DFT results

compound & symmetry & system & functional & remark & net moment [μB per atom] & experimental value \\
\hline
trigonal ZnCoSr$_2$O$_2$Se$_2$ & P3m1 & uniaxial strain ∥ [11-20]: -1.5%, transverse dimensions constant & DFT-r2SCAN & not the ground state & 0.38 & - \\
Fe7CoN2 & I4/mmm & - & MS0 & - & 2.00 & - \\
CrNi2Pd & P4/mmm & - & DFT-r2SCAN & - & 0.57 & - \\
VWS4 & Amm2 & - & rVV10 & - & 0.14 & - \\
InTi3Ag2 & P4/mmm & - & DFT-HSE06 & doubtful & 0.62 & - \\
hcp Co & P63/mmc & +1.5% shear strain between [1-100] and [0001] & PBEsol+SOC & - & 1.58 & unstrained Co (P63/mmc): saturation moment per atom = 1.7 μB (0 K) \\
cubic GaCoNi$_2$ & F-43m & - & WC & - & 0.42 & - \\
rhombohedral Ni$_3$Co & R-3m & ε$_{biax}$ = +0.8% in the (0001) plane & MS-PBEl & - & 0.96 & unstrained Ni3Co (alloy, Fm-3m): saturation moment per atom = 0.9625 μB (magnetic induction) \\
tetragonal FeSr$_2$O$_2$F$_2$ & I4/mmm & uniaxial strain ∥ [110]: -3.6%, transverse dimensions constant & DFT-PBEsol & - & 0.39 & - \\
γ-Ni$_2$SiO$_4$ & - & +1.6% (110) biaxial strain, out-of-plane dimension fixed & Hartree-Fock & - & 0.57 & - \\
L12 Pt$_3$Co & - & +3.6% shear deformation between [110] and [001] & DFT-HSE06 & - & 0.80 & unstrained Co0.25Pt0.75 (Pm-3m): saturation moment per atom = 0.61 μB \\
Ba2V3O9 & P21 & +1% biaxial strain in the (001) plane, other dimensions held & DFT-PBEsol & - & 0.07 & - \\
tetragonal Ni$_5$V & P4/mmm & - & TM & - & 0.41 & - \\
LiFeI4 & I-4 & - & DFT-r2SCAN & - & 0.00 & - \\
L10 MnPt & - & ε_[001] = -0.8%, uniaxial & DFT-PBEsol & - & 0.00 & - \\
Cu3Co & Pm-3m & - & r2SCAN+rVV10 & - & 0.43 & - \\
MgVO3 & Cmcm & - & DFT (LDA) & - & 0.20 & - \\
CaRh2O6 & P-31m & - & DFT-PBEsol & - & 0.21 & - \\
tetragonal NiPt$_2$W & P4/mmm & - & optB86b-vdW & - & 0.23 & - \\
trigonal ordered Mg$_{0.5}$Cd$_{0.5}$Mn$_2$Te$_3$ & P3m1 & constrained to the MgCdZn$_4$Te$_6$ lattice & DFT-PBEsol & - & 1.63 & - \\
trigonal MnScNaCl$_6$ & P312 & - & DFT-r2SCAN & - & 0.56 & - \\
orthorhombic Fe$_2$RuIrSr$_2$Si$_4$ & C222 & - & r2SCAN+rVV10 & - & 0.29 & - \\
LaEuPo2 & P4/mmm & +2.25% shear strain between [001] and [100] & DFT-HSE06 & - & 1.76 & - \\
CoNiCu & I4mm & - & DFT-r2SCAN & - & 0.82 & - \\